Simulation summary

N12-SX gives Y substituting for Ca in RbCaH3 (space group Pm-3m) (12.5% Y) a calculated width of the largest electronic gap close to E_F of 4.033 eV and a calculated energy gap between occupied and unoccupied states of 0.000 eV. HSE06+D3(BJ) gives triclinic Zr2Sn3S5Se5 (space group P1) a calculated width of the largest electronic gap close to E_F of 0.676 eV and a calculated energy gap between occupied and unoccupied states of 0.676 eV. HSE06 predicts that trigonal Ga3Al3As4Sb2 (space group P3m1) has a calculated width of the largest electronic gap close to E_F of 0.549 eV and a calculated energy gap between occupied and unoccupied states of 0.549 eV. r2SCAN50 predicts that hexagonal Ti4AlN3 (space group P63/mmc) (remark: doubtful) has a calculated width of the largest electronic gap close to E_F of 1.107 eV and a calculated energy gap between occupied and unoccupied states of 1.107 eV. As measured, it has a band gap of 0 eV (a metal, no gap). PBEsol gives Rh_Zn in sphalerite (ZnS) (12.5% Rh) (remark: doubtful) a calculated width of the largest electronic gap close to E_F of 0.602 eV. When undoped ZnS (β, zincblende, F-43m) is measured, the band gap is 3.84 eV. PBEsol gives Li_Cu (site 2 of 2) in orthorhombic CuTa2O6 (space group Immm) (1 in 4) a calculated width of the largest electronic gap close to E_F of 1.222 eV and a calculated energy gap between occupied and unoccupied states of 0.000 eV. Experimentally, undoped CuTa2O6 (phase not stated) has a band gap of 2.4 eV (approximate). HSE06 predicts that Pt_Pd in monoclinic PdSe2 (space group P21/c) (1 in 12) has a calculated width of the largest electronic gap close to E_F of 0.698 eV and a calculated energy gap between occupied and unoccupied states of 0.698 eV. When undoped PdSe2 (layered pentagonal, Pbca) is measured, the band gap is 0.49 eV (300 K, photoconductor spectral response). r2SCAN predicts that a neutral Ba vacancy in Ba3ZnO4 (space group R-3c) (32-atom cell) has a calculated width of the largest electronic gap close to E_F of 2.767 eV and a calculated energy gap between occupied and unoccupied states of 0.000 eV. HSE06@PBE gives GaAl3As4 (space group R3m) (under -2% of biaxial strain in the (0001) plane ({111} on the underlying cubic axes)) a calculated width of the largest electronic gap close to E_F of 1.843 eV and a calculated energy gap between occupied and unoccupied states of 1.843 eV. Experiment gives unstrained Ga0.25Al0.75As (alloy, F-43m) a band gap of 2.0 eV (300 K, indirect, Schottky barrier photoresponse). HISS gives a sheet of PdSnSe4 a calculated width of the largest electronic gap close to E_F of 1.413 eV and a calculated energy gap between occupied and unoccupied states of 1.413 eV. HISS gives Mg8C8GeN15 (space group C2/m) (far pair) a calculated width of the largest electronic gap close to E_F of 1.772 eV, a calculated energy gap between occupied and unoccupied states of 1.423 eV, a total spin magnetic moment of the cell of 2 Bohr magnetons and a maximum local spin moment of 0.097 Bohr magnetons. DD-PBE0 gives Se_As (site 2 of 2) in monoclinic Ba2GeAs2 (space group P21/c) (1 in 16) a calculated width of the largest electronic gap close to E_F of 0.424 eV, a total spin magnetic moment of the cell of 1 Bohr magnetons and a maximum local spin moment of 0.107 Bohr magnetons. DD-r2SCANH predicts that a neutral P vacancy (site 5 of 5) in Ba2P7Br (space group P21/m) (40-atom cell) (remark: doubtful) has a calculated width of the largest electronic gap close to E_F of 1.209 eV. DD-r2SCANH gives a neutral S vacancy (site 5 of 6) in Zn4S3Se (space group Cm) (32-atom cell) a calculated width of the largest electronic gap close to E_F of 2.654 eV and a calculated energy gap between occupied and unoccupied states of 2.654 eV. GW (G₀W₀@r2SCAN) gives a neutral Te vacancy in Na2TiTeO6 (space group R3) (40-atom cell) a calculated width of the largest electronic gap close to E_F of 1.866 eV and a calculated energy gap between occupied and unoccupied states of 1.673 eV. HSE06 predicts that Te substituting for Ag in chalcopyrite AgGaS2 (space group I-42d) (10% Te) has a calculated width of the largest electronic gap close to E_F of 1.292 eV, a calculated energy gap between occupied and unoccupied states of 1.292 eV, a total spin magnetic moment of the cell of 1 Bohr magnetons and a maximum local spin moment of 0.386 Bohr magnetons. As measured, undoped AgGaS2 (chalcopyrite, I-42d) has a band gap of 2.75 eV.